| crystal | space group | system | method | remark | result | experimental value |
|---|---|---|---|---|---|---|
| Nb2Pd4InGa | Pmmm | - | SevenNet-l3i5 (machine-learned potential) | without LO-TO splitting | top zone-centre optical mode 206 cm^-1 | - |
| Hf2Mo3Fe | R-3m | - | PBEsol | - | volume per atom 16.5 Å³/atom | - |
| TaSi | Cmmm | - | r2SCAN | - | volume per atom 15.6 Å³/atom | - |
| Ta2MnSe4 | C2/m | ++− spin pattern | PBEsol | - | electronic density of states near the Fermi level (within about 0.4 eV) 0.416 states/eV per atom; electron spin polarization in an energy window around EF 0.78 %; highest spin moment of any atom 3.900 μ_B; E − E(FM start) -47.75 meV per Mn atom | - |
| UIrGa5 | P4/mmm | +0.5% uniaxial strain along [100] | r2SCAN | - | electronic density of states near the Fermi level (within about 0.2 eV) 0.421 states/eV per atom; strain-induced change in total energy 0.295 meV/atom; axial stress under uniaxial loading (tensile positive) 1.056 GPa | - |
| BiPTe3 | R3m | - | LDA | - | calculated minimum vertical band gap 0.398 eV | - |
| CaSnCd2O4 | P1 | - | MACE-MPA-0+D3(BJ) (machine-learned potential) | - | maximum zone-centre vibrational frequency of the computational cell 560.8 cm^-1 | - |
| LaCu5 | F-43m | - | r²SCAN-L | - | volume per atom 15.5 Å³/atom | - |
| NbN | I41md | - | PBEsol | - | volume per atom 10.7 Å³/atom | NbN (Fm-3m): volume = 10.52 Å³/atom (diffraction) |
| Sc2V3Cu | R-3m | - | r2SCAN | - | D_calc 5.267 g/cm3; average nearest-neighbor distance 2.656 Å; cell parameter a 4.955 Å; c 13.62 Å; ⟨d⟩ from the Sc site to its 16 NNs 3.060 Å | - |
| alpha-MoB2 | P6/mmm | - | PBEsol | - | bulk modulus B 320 GPa | bulk modulus = 317 GPa (powder, synchrotron XRD in a diamond anvil cell to 32.1 GPa) |
| PdAu2Sn4 | R-3m | - | PBEsol | - | min. optical phonon freq. at Γ (imag. as negative) 27.78 cm^-1 | - |